Computed values

## Pt8GeSi7 [Pm]
DFT-PBE results
mean atomic volume: 16 Å³ per atom

## In2GaAlN4 [I-4], Cd_Ga center, 1 in 4
DFT-PBEsol results
remark: doubtful: it includes the strain energy of another functional's geometry
substitutional energy: 3.6 eV

## InGa2Al2As5 [R3m]
DFT-PBEsol results
C13: 36.25 GPa
C33: 134.6 GPa
C44: 32.61 GPa
Poisson's ratio ν_H in the Hill approximation: 0.269
empirical-model Hv: 5.593 GPa

## Ti4FeCo3 [Im-3m]
DFT (r2SCAN) results
magnetic moment per atom: 0.3 μB per atom

## Ge2SeTe [Cm], (010) face, 8.1 Å film
DFT-PBEsol results
VBM depth below vacuum: 4.7 eV

## W3Ge2Si4 [C2/m], (100) face, 4.0 Å film
DFT-PBE results
surface energy σ: 2.0 J/m^2

## α-lead difluoride, (001) face, 15.3 Å film
r²SCAN+rVV10 results
E_vac − E_CBM: 1.7 eV

## Li8SrCaB4O12 [P2/m]
DFT (r2SCAN) results
calculated E_gap: 5.2 eV

## β-lutetium pyrosilicate
SevenNet-l3i5 (machine-learned potential) results
E_form: -3.3 eV/atom

## CsSb2S4 [P-1]
DFT (LDA) results
calculated E_gap: 1.3 eV
expt.: optical gap = 2.05 eV (at an unstated temperature)

## HfPtS2Se2 [Pm], Br_Se center (next to 2 Hf and 1 Pt), 1 in 8
HSE03 results
remark: doubtful
total spin moment m_s of the cell: 0.000 Bohr magnetons
largest local magnetic moment (spin contribution): 0.000 Bohr magnetons

## HfSnO4 [I41md], neutral O vacancy (next to 2 Hf and 1 Sn), 24-atom cell, from the pure elements
DFT (r2SCAN) results
energy of formation: 5.0 eV

## zinc blende SiGe [F-43m], Ga_Si center, 1 in 16
DFT-PBEsol results
a: 5.564 angstrom
average of the 4 shortest interatomic distances from the doping site: 2.434 angstrom
ΔV/V (per-atom volumes): 0.411 %

## Sn2PtS3Se3 [Cm], 2D slab, 2 layers
DFT-PBE results
remark: doubtful
VBM depth below vacuum: 5.9 eV

## SrCl2 [Pnnm], (100) surface, 6.6 Å film
r²SCAN+D3(BJ)-ATM results
calculated E_gap: 5.8 eV
expt.: bulk SrCl2 (Fm-3m): band gap = 7.5 eV

## Hf2CS [R-3m]
DFT-PBE results
remark: doubtful
DOS within ~0.4 eV of E_F: 0.286 states/eV per atom

## Zr3Te2S [R32], (10-10) face, 7.4 Å film
HSE03 results
remark: doubtful: the step to a band edge, which was taken from another method's bands, may not hold here
E_vac − E_CBM: 3.5 eV

## Ga4Se3S [Cm], 2D slab, 4 layers
r²SCAN+D3(BJ) results
remark: doubtful
effective mass of electrons: 0.35 m_0

## PbTiTe3 [R3m], 2D slab, 2 layers
DFT-PBE results
remark: doubtful
electron work function: 4.3 eV

## CoCuSi2 [Pmc21], Al_Co center, 1 in 8
r²SCAN+rVV10 results
remark: doubtful: it includes the strain energy of another functional's geometry
substitutional energy: 2.3 eV

## In2AlPSb2 [P3m1], (11-20) face, 4.4 Å film
PET-MAD-S 1.6 (machine-learned potential) results
surface energy σ: 0.4 J/m^2

## W4Re3 [I4mm], Ta_W center (site 2 of 4), 25% Ta
DFT (LDA) results
a: 3.124 angstrom
length of lattice vector c: 22.02 angstrom
average of the 8 shortest interatomic distances from the doping site: 2.744 angstrom
ΔV/V (per-atom volumes): 1.410 %

## Cd2SeTe [P3m1], (11-20) face, 6.6 Å film
DFT-PBEsol results
VBM depth below vacuum: 5.6 eV

## rhombohedral BFO [R3c], Pb_Bi center, 1 in 6
DFT-PBE results
total spin moment m_s of the cell: 1.001 Bohr magnetons
largest local magnetic moment (spin contribution): 3.585 Bohr magnetons